Within OFR2, tetragonal ordered In₀.₅Al₁.₅Ru [P4/mmm] is found to have an average DOS within approximately ±0.2 eV of the Fermi level of 0.252 states/eV per atom.

HgIn2PbCl4 [C2/m] was studied in r²SCAN, where its electron band mass equals 0.41 m_0.

NaCu2PSeS3 [Cm] was studied in r²SCAN, where its electron band mass equals 1.88 m_0.

rhombohedral Na₂SiSeO₆ [R3] (on the lattice of Na2SiTeO6) was studied in r²SCAN, where its static dielectric constant equals 9.2.

monoclinic Si₂GeO₆ [Cm] was studied in r2SCAN+D3(BJ), where its calculated VBM–CBM gap equals 5.11 eV.

In experiments on unstrained TeO2 (alpha-TeO2 (paratellurite), P41212), the smallest direct gap is 3.79 eV (powder, diffuse reflectance spectroscopy). gamma-tellurium dioxide (-3.6% uniaxial strain along [100], other dimensions held) was studied in HSE06, where its calculated lowest direct bandgap equals 4.450 eV.

orthorhombic strontium magnesium selenide Sr₂MgSe₃ [Immm] (on the lattice of Ca2MgSe3) was studied in TASK, where its photon energy at which the absorption coefficient reaches 10 μm⁻¹ equals 4.441 eV, its power reflection coefficient at 589 nm equals 13.92 %, its index of refraction n for 589 nm light equals 2.191, its extinction coefficient k at 589 nm equals 0.000, its index of refraction n for 193 nm light equals 2.573 and its extinction coefficient k at 193 nm equals 0.902.

Within PBEsol, monoclinic cadmium zinc telluride CdZn₂Te₃ [Cc] (+0.75% biaxial strain in the (001) plane) is found to have an energy relative to the unstrained structure of 0.960 meV per atom and a mean in-plane stress (negative in compression) of 0.682 GPa.

orthorhombic SnHfSi₂O₈ [Cmmm] was studied in r²SCAN, where its electron band mass equals 0.41 m_0.

NaLiSrBr4 [Cm] (at 1 GPa) was studied in HSE06, where its calculated lowest direct bandgap equals 5.499 eV.

Within MACE-MPA-0+D3(BJ) (machine-learned potential), MgCd2Zn3S6 [Cm] is found to have a lowest zone-centre optic mode frequency (negative when imaginary) of 44.03 cm-1.

Within v2-sregTM, monoclinic Rh₄Co intermetallic [C2/m] is found to have a calculated VBM–CBM gap of 0.00 eV.

Ca2InO3Cl [P4/nmm] was studied in vdW-DF-C09, where its volume per atom equals 16.0 A^3/atom.

Within LDA, monoclinic cesium cadmium tin telluride Cs₂Cd₂SnTe₄ [C2/m] (-2% uniaxial strain along [100]) is found to have a calculated lowest direct bandgap of 1.348 eV.

Within PET-MAD-S 1.6 (machine-learned potential), trigonal BaYPd₂Ga₂ intermetallic [P3̄m1] is found to have a volume per atom of 23.4 A^3/atom.

hexagonal zirconium aluminum carbide Zr₂AlC [P6₃/mmc] (on the lattice of Ta2AlC) was studied in HSE06, where its average DOS within approximately ±0.2 eV of the Fermi level equals 0.295 states/eV per atom.

Within r2SCAN+D3(BJ)-ATM, triclinic bismuth antimonate [P1] (remark: doubtful: it includes the strain energy of another functional's geometry) is found to have a mixing enthalpy with respect to C2/c BiO₂ and C2/c SbO₂ of -3.210 meV per atom.

orthorhombic ordered ZnS₀.₅Se₀.₅ [Pmm2] was studied in r²SCAN (remark: without LO-TO splitting), where its maximum zone-center phonon frequency (no LO-TO splitting) equals 323 cm-1.

Within PBEsol, InAl3Sb4 [P-4m2] is found to have a mass density of 4.636 g/cm3, a mean NN distance of 2.692 Å, an a of 4.426 Å, a unit cell dimension c of 12.48 Å and a ⟨d⟩ from the In site to its 4 NNs of 2.794 Å.

Heusler TiCu₂Al (+1.6% biaxial strain in the (001) plane, other dimensions held) was studied in HISS, where its calculated VBM–CBM gap equals 0.00 eV.

Within optPBE-vdW, rhombohedral CaCdRuZn₃ intermetallic [R3m] is found to have an average DOS within approximately ±0.4 eV of the Fermi level of 0.393 states/eV per atom.

Within TASK, tetragonal ordered BeSe₀.₂₅Te₀.₇₅ [P4̄m2] is found to have a calculated VBM–CBM gap of 3.07 eV.

In the lab, unstrained BaF2 (Fm-3m) shows a volume of 19.86 Å³/atom (diffraction). cubic barium fluoride [Fm3̄m] (-0.8% biaxial strain in the (110) plane) was studied in r²SCAN, where its volume per atom equals 19.6 A^3/atom.

orthorhombic Mg₂ZnCdPt₂O₈ [Imm2] was studied in PBEsol, where its bulk modulus B equals 146 GPa.